ScGaInAlO₆ [Cm, #8] (uniaxial strain ∥ [010]: +0.8%) was studied in DFT (PBEsol), where its mean electron mass equals 0.33 m_e.

1T-tin diselenide was studied in rev-vdW-DF2, where its hole mass (harmonic mean over directions) equals 0.587 m_e.

AgFeC₂O₆ [R3̄, #148] was studied in DFT (PBE) (remark: not the ground state), where its elastic constant C33 equals 66.24 GPa, its elastic constant C44 equals 14.57 GPa and its largest spin moment on one atom equals 3.808 μB.

A sheet of BiSb₃Se₂Te₄ was studied in DFT (PBE), where its electron affinity equals 4.29 eV.

Within DFT (PBEsol), PbSrZr2O6 [P4/mmm] (remark: doubtful) is found to have a mean electron mass of 0.82 m_e.

tetragonal SrC2 [I4/mmm] was studied in rSCAN, where its computed band gap equals 1.97 eV.

TiSnSe₄ [P3m1, #156] (ordered P3m1 structure with 50% unlike-atom pairs) was studied in DFT-LDA (remark: doubtful: it includes the strain energy of another functional's geometry), where its energy of formation equals -0.63 eV/atom.

Within SevenNet-0 (machine-learned potential), PbHgSeTe [R3m] is found to have a shear modulus (Hill average) of 4.84 GPa, a Young's modulus (Hill average) of 13.76 GPa, an elastic constant C11 of 36.98 GPa, an elastic constant C12 of 25.86 GPa, an elastic constant C13 of 24.88 GPa and an elastic constant C33 of 43.87 GPa.

Ta₆HfSiC₄ [P6̄m2, #187] was studied in MACE-MPA-0 (machine-learned potential) (remark: without LO-TO splitting), where its top optical phonon equals 586 cm-1.

SrHfP₂ [R3̄m, #166] (under 1 GPa pressure) was studied in DFT (PBEsol), where its lowest optical phonon at the zone centre (negative if imaginary) equals 110.5 cm⁻¹.

Within HSE06 hybrid DFT, Ge3Si5 [P3m1] (-1.5% biaxial strain in the (0001) plane, other dimensions held) is found to have a computed band gap of 0.93 eV.

Within DFT (PBE), Lu₂ScAlO₆ [P4/mmm, #123] (remark: doubtful) is found to have a hole mass (harmonic mean over directions) of 0.684 m_e.

Within DFT (PBE), cubic perovskite calcium titanate is found to have a mean electron mass of 0.56 m_e.

WMo3N2 [Cm] (-1.5% biaxial strain in the (001) plane) was studied in PET-OMAD-S (machine-learned potential), where its volume equals 11.7 Å³/atom.

Within DFT (PBEsol), Ba₃Zr₂TiO₉ [P4/mmm, #123] is found to have a volume of 14.0 Å³/atom.

Within r2SCAN meta-GGA, a sheet of HfVS₄ is found to have a net moment of 0.17 μB/atom.

Ag₃Ni [Pm3̄m, #221] was studied in rSCAN, where its mean Fermi velocity equals 5.487 10⁵ m/s.

Within LDA+U, BaCdVO₄ [I4mm, #107] is found to have a density of states within about 0.2 eV of the Fermi level of 0.294 states/eV per atom, a spin polarisation near the Fermi level of 99.86 % and a largest spin moment on one atom of 1.036 μB.

Within PBE+D3, Si3P4 [P63/m] is found to have a volume of 21.6 Å³/atom.

A sheet of BiGe₂SbS₅ was studied in DFT (PBE) (remark: doubtful), where its ionization energy equals 5.68 eV.

Cd₂Pb₂S₃Se [P3m1, #156] (lattice fixed to that of Cd₂Hg₂S₃Se) was studied in PBE0, where its computed band gap equals 2.02 eV.

Within HSE06@PBE, dolomite CaMgC₂O₆ [R3̄, #148] is found to have a computed band gap of 7.26 eV.

Within BLYP, FeCoNi [Imm2, #44] is found to have a volume of 11.6 Å³/atom.

Within DFT (PBE), Hf₅ZrN₆ [P6̄2m, #189] (+2.25% [0001] uniaxial strain, lateral dimensions fixed) is found to have a density of states within about 0.4 eV of the Fermi level of 0.292 states/eV per atom, an energy relative to the unstrained cell of 9.560 meV/atom and a uniaxial stress, positive in tension of 11.26 GPa.

Within r2SCAN meta-GGA, titanium aluminide [Cmmm, #65] (remark: doubtful) is found to have a mean Fermi velocity of 4.091 10⁵ m/s.

Li₄ZrS₃O [Cmc2₁, #36] (uniaxial strain ∥ [100]: -1.6%) was studied in DFT (PBE), where its hole mass (harmonic mean over directions) equals 1.259 m_e, its energy relative to the unstrained cell equals 0.786 meV/atom and its uniaxial stress, positive in tension equals -0.815 GPa.

Within MACE-MPA-0 (machine-learned potential), Co₂Fe₃ [C2/m, #12] is found to have a lowest optical phonon at the zone centre (negative if imaginary) of 134.3 cm⁻¹.

Within DFT (PBE), magnesium orthosilicate [P3̄m1, #164] is found to have an energy relative to the I4/mmm structure of -59.18 meV/atom.

Within DFT (PBE), EuO [Fm-3m] (-0.5% uniaxial strain along [111]) is found to have a volume of 16.1 Å³/atom. As measured, unstrained EuO (Fm-3m) has a volume of 17.01 Å³/atom (diffraction).

CdMnS2 [Cm] (+1.2% uniaxial strain along [100]) was studied in DFT (PBE) (remark: doubtful), where its hole mass (harmonic mean over directions) equals 0.871 m_e.

ordered Hg₀.₅Zn₀.₅S [P3m1, #156] was studied in Stillinger-Weber (force field), where its shear modulus (Hill average) equals 28.08 GPa, its Young's modulus (Hill average) equals 76.04 GPa, its elastic constant C11 equals 130.3 GPa, its elastic constant C12 equals 67.35 GPa, its elastic constant C13 equals 63.89 GPa and its elastic constant C33 equals 130.0 GPa.

Within DFT (PBE), Al₂Cu [I4/mmm, #139] is found to have a density of states within about 0.2 eV of the Fermi level of 0.364 states/eV per atom.